{"compound": "InTe (indium monotelluride)", "space_group": "P63/mmc, hexagonal", "method": "revPBE+D3(BJ)", "cell volume per atom [A^3/atom]": 34.9, "measured": "InTe (Fm-3m): volume 29.22 Å³/atom (diffraction)"}
{"compound": "ZrTe2 (zirconium ditelluride)", "system": "free-standing 2D crystal", "method": "DFT-PBEsol", "work function φ [eV]": 4.92}
{"compound": "α-tin monoxide", "system": "ε_biax = -1.2% in the (001) plane", "method": "rev-vdW-DF2", "remark": "without LO-TO splitting", "maximum zone-center phonon frequency (no LO-TO splitting) [cm^-1]": 466}
{"compound": "GaAl2B3N6", "space_group": "P3m1, trigonal", "method": "DFT-PBEsol", "directionally averaged hole effective mass (harmonic mean) [m0]": 0.703, "Voigt–Reuss–Hill shear modulus [GPa]": 139.7, "Young's modulus (Voigt–Reuss–Hill average) [GPa]": 353.5, "elastic modulus C11 [GPa]": 423.5, "elastic modulus C12 [GPa]": 165.8}
{"compound": "CaMgNH", "space_group": "I-4m2, tetragonal", "method": "WC", "cell volume per atom [A^3/atom]": 13.2}
{"compound": "ZrRuPdSi2", "space_group": "I-4m2, tetragonal", "method": "DFT-PBE", "cell volume per atom [A^3/atom]": 15.7}
{"compound": "Heusler VCo2Sn", "method": "revPBE", "computed bandgap energy [eV]": 0.00}
{"compound": "Zn4ZrP2As2", "space_group": "P4/mmm, tetragonal", "method": "rev-vdW-DF2", "mean density of states in a window of roughly ±0.2 eV centred on E_F [states/eV per atom]": 0.177}
{"compound": "PbCuO2", "space_group": "P4/mmm, tetragonal", "method": "DFT-PBE", "remark": "doubtful: it includes the strain energy of another functional's geometry", "E_form [eV atom⁻¹]": -0.67}
{"compound": "TiAgCoAl", "space_group": "P4mm", "method": "DFT (LDA)", "mean density of states in a window of roughly ±0.2 eV centred on E_F [states/eV per atom]": 0.913, "Fermi-surface average of v_F [10⁵ m/s]": 2.595, "largest local spin magnetic moment μ_spin [μB]": 0.000}
{"compound": "hexagonal boron nitride", "system": "uniaxially strained by +2% along [1-100], zero transverse strain", "method": "HSE06@PBE", "computed bandgap energy [eV]": 4.70, "measured": "unstrained BN (hexagonal, P63/mmc): band gap 6.4 eV (approximate)"}
{"compound": "Al2Cu", "space_group": "P-3m1, trigonal", "system": "ε_biax = +3% in the (11-20) plane", "method": "DFT-PBEsol", "a-axis length [angstrom]": 2.888, "c-axis length [angstrom]": 6.348, "density ρ [g/cc]": 4.383, "⟨d_NN⟩ [angstrom]": 2.581, "d_min(Cu–first shell) [angstrom]": 2.581, "longest Cu bond length in the first coordination shell [angstrom]": 2.888, "measured": "unstrained Al2Cu (khatyrkite, I4/mcm): density 4.42 g/cm³ (calculated from X-ray cell, natural crystal with minor Zn)"}
{"compound": "CdZnTe2", "space_group": "P-4m2", "method": "DFT-PBEsol", "lowest zone-centre optic mode frequency (negative when imaginary) [cm^-1]": 42.00}
{"compound": "alpha-MoB2", "space_group": "P6/mmm", "system": "+0.75% shear strain between [0001] and [11-20]", "method": "MACE-MPA-0 (machine-learned potential)", "remark": "without LO-TO splitting", "maximum zone-center phonon frequency (no LO-TO splitting) [cm^-1]": 769}
{"compound": "CoPtNi2Si4", "space_group": "Pm, monoclinic", "system": "ε_[001] = +2%, uniaxial", "method": "GFN1-xTB (tight binding)", "remark": "doubtful: it relaxed to a cell whose proportions differ from the given one's by over 8%", "cell volume per atom [A^3/atom]": 14.1}
{"compound": "SnSi3CGe3", "space_group": "Cm, monoclinic", "system": "(001)-plane biaxial strain: +3%, cell clamped out of plane", "method": "DFT-PBEsol", "total energy per atom referenced to zero strain [meV per atom]": 21.72, "mean biaxial stress (tension positive) [GPa]": 5.586}
{"compound": "AlB2N3", "space_group": "Cmcm", "method": "rev-vdW-DF2", "a-axis length [angstrom]": 2.677, "b [angstrom]": 14.38, "c-axis length [angstrom]": 6.529, "density ρ [g/cc]": 2.396, "⟨d_NN⟩ [angstrom]": 1.492}
{"compound": "La2YTaO7", "space_group": "Cmmm", "method": "DFT-PBE", "directionally averaged hole effective mass (harmonic mean) [m0]": 2.117}
{"compound": "ZrWO5", "space_group": "I4mm", "system": "at 3 GPa", "method": "PET-OMAD-S (machine-learned potential)", "cell volume per atom [A^3/atom]": 19.0}
{"compound": "D023 zirconium trialuminide", "space_group": "I4/mmm, tetragonal", "method": "DFT-PBE", "a-axis length [angstrom]": 4.013, "c-axis length [angstrom]": 17.35, "density ρ [g/cc]": 4.092, "⟨d_NN⟩ [angstrom]": 2.839, "measured": "a = 4.011, c = 17.32 Å (ZrAl3 type (DO23)), density 4.1 g/cm³ (tetragonal)"}
{"compound": "SnZnTe2", "system": "free-standing 2D crystal, both in-plane lattice constants changed by -1.5%", "method": "DFT-PBEsol", "electron band mass [m0]": 0.30}
{"compound": "Al4ZrC4", "space_group": "P-3m1, trigonal", "system": "ε_[1-100] = +1%, uniaxial", "method": "DFT (r2SCAN)", "a-axis length [angstrom]": 3.363, "c-axis length [angstrom]": 21.96, "density ρ [g/cc]": 3.842, "⟨d_NN⟩ [angstrom]": 2.042, "d_min(Al–first shell) [angstrom]": 1.916, "longest Al bond length in the first coordination shell [angstrom]": 2.195, "measured": "unstrained Al4ZrC4 (P-3m1): a = 3.325, c = 21.972 Å (X-ray powder diffraction)"}
{"compound": "Zr2Rh4AlSb", "space_group": "R-3m", "system": "+2% biaxial strain in the (0001) plane, other dimensions held", "method": "DFT (r2SCAN)", "mean density of states in a window of roughly ±0.2 eV centred on E_F [states/eV per atom]": 0.423, "total energy per atom referenced to zero strain [meV per atom]": 16.35, "mean biaxial stress (tension positive) [GPa]": 7.491}
{"compound": "TiWCP", "space_group": "P-6m2, hexagonal", "method": "DFT-PBE", "mean density of states in a window of roughly ±0.2 eV centred on E_F [states/eV per atom]": 0.417}